First-principles data

Formula; Symmetry; System; Method; Remark; Result; expt.
alpha-Fe2O3; -; -; DFT (r2SCAN); -; "mean voltage with Li down to 0.05 V 1.57 V; capacity for Li down to 0.05 V 1007 mAh/g; change of volume with Li down to 0.05 V 91 %"; -
V6O11; P-1; -; hybrid DFT (HSE06); -; "largest atomic moment 1.47 μB; magnetisation 0.55 T; lead of parallel spins over the best other order 3 meV per magnetic atom"; -
cubic BAs; -; -; HSEsol; -; volume 13.4 Å³/atom; volume = 13.63 Å³/atom (diffraction)
Gd3CuO6; R-3; -; r2SCAN+U; -; bulk modulus 133 GPa; -
(11-20)-oriented delta-Ni2Al3 surface; -; no spin; DFT (r2SCAN); -; work function 4.80 eV; -
SbAsTe3; C2/m; -; derived from diffusion Monte Carlo on cohesion (with LDA's fixed nodes) and from the RPA on formation and cohesion (on r2SCAN's orbitals); -; shortfall of the RPA's cohesive energy 0.10 eV per atom; -
dimer-phase Cs3Sb2I9; -; -; DFT (r2SCAN); -; "density 4.48 g/cm³; energy above competing phases -38 meV/atom; cohesive energy 2.36 eV/atom"; -
(100)-oriented Pr12Ni6Tl surface; Im-3; no spin; DFT (r2SCAN); -; work function 2.91 eV; -
(102)-oriented TiP2 surface; Pnma; -; DFT (r2SCAN); -; surface energy 1.25 J/m2; -
LiNi2Rh; Cmmm; -; PBEsol+DMFT at 600 K with a fixed double counting; -; magnetic ions' share of the states at the poorer edge of the gap by DMFT, taken as 0 if there is no gap or a wide band sets it 0.00 %; -
Hf3SnO8; P2; -; hybrid DFT (HSE06); -; formation energy -3.12 eV/atom; -
half-Heusler HfIrBi; -; -; r2SCAN+rVV10; -; volume 21.8 Å³/atom; -
RbHTeO3; P-1; -; hybrid DFT (HSE06); -; computed least direct gap 4.72 eV; -
CsLiZnO2; C2/c; -; DFT (r2SCAN); -; "density 5.37 g/cm³; energy above competing phases 73 meV/atom; cohesive energy 3.48 eV/atom"; -
double perovskite Sr2GdRuO6; -; -; DFT (r2SCAN); -; "density 6.30 g/cm³; energy above competing phases -15 meV/atom; cohesive energy 5.77 eV/atom"; -
TiGeSi; Fdd2; -; DFT (r2SCAN); -; "shear modulus 107 GPa; Young's modulus 254 GPa"; -
Se; R-3; -; r2SCAN+rVV10; -; net magnetic moment 0.00 μB/atom; -
hexagonal Y2O3; P-3m1; -; diffusion Monte Carlo on cohesion (with LDA's fixed nodes, against r2SCAN); -; correction by diffusion Monte Carlo to the cohesive energy 0.04 eV per atom; -
Dy2Mo2O7; Fd-3m; u: 3.3, double counting: following, bands: pbesol, kelvin: 600; PBEsol+DMFT at 600 K with U = 3.3 eV, paramagnetic; "4f levels left out; 4f moments left out"; "paramagnet's gap by DMFT 0.0 eV; mass enhancement by DMFT 3.92; electronic heat capacity coefficient γ by DMFT, per formula unit 125.3 mJ/(mol K²); paramagnet's largest lasting local moment along one axis by DMFT 1.65 μB; largest instantaneous local moment along one axis by DMFT 2.14 μB"; Dy2Mo2O7 (Fd-3m): band gap = 0.17 eV (single crystal, 10 K, optical conductivity)
(401)-oriented InAsS3 surface; Cm; -; r2SCAN+rVV10; may be polar; surface energy 0.43 J/m2; -
TaGe; P213; -; DFT (r2SCAN); -; "logarithmic mean energy of the phonons that couple in r2SCAN 15.4 meV; product of λ and the phonons' mean square energy in r2SCAN 106 meV²"; -
K2TeBr4; I4/mmm; -; diffusion Monte Carlo on cohesion (with LDA's fixed nodes); -; cohesive energy by diffusion Monte Carlo 2.68 eV per atom; -
Sc4TaN5; I4/m; double counting: following, bands: r2scan, kelvin: 600; r2SCAN+DMFT at 600 K; -; magnetic ions' share of the states at the poorer edge of the gap by DMFT, taken as 0 if there is no gap or a wide band sets it 0.00 %; -
Sr2NBr; R-3m; -; DFT (r2SCAN); -; formation energy -1.52 eV/atom; -
Ta2BeSi; P21/m; -; DFT (r2SCAN); -; "density 11.90 g/cm³; energy above competing phases -62 meV/atom; cohesive energy 6.70 eV/atom; states at Fermi level 0.20 per eV per atom"; -
(201)-oriented BaPd2InSn surface; P4/nmm; -; DFT (r2SCAN); -; work function 3.28 eV; -
GaVO4; Cmcm; no spin; DFT (r2SCAN); -; volume 11.4 Å³/atom; -
(101)-oriented Nb5B6 surface; Cmmm; -; DFT (r2SCAN); -; work function 4.15 eV; -
full-Heusler Cu2MnSn; -; -; r2SCAN+DMFT at 600 K with a fixed double counting; -; "magnetic ions' share of the states at the poorer edge of the gap by DMFT, taken as 0 if there is no gap or a wide band sets it 0.00 %; mean lasting moment of the Mn atoms by DMFT 3.53 μB"; -
SnVO4; Cmmm; transition: either; HSE06 fit to orders; -; "mean-field ordering temperature by the fit to orders in HSE06 38 K; Curie-Weiss temperature by the fit to orders in HSE06 38 K; magnon bandwidth by the fit to orders in HSE06 46 meV"; -
anti-Ruddlesden–Popper Ca4Bi2O; -; -; r2SCAN+rVV10; -; volume 26.1 Å³/atom; -
B20 MnGe; -; -; PBEsol+DMFT at 600 K with a fixed double counting, paramagnetic; -; "paramagnet's gap by DMFT 0.0 eV; largest instantaneous local moment along one axis by DMFT 2.79 μB; paramagnet's largest lasting local moment along one axis by DMFT 2.17 μB"; band gap = 0 eV (a metal, no gap)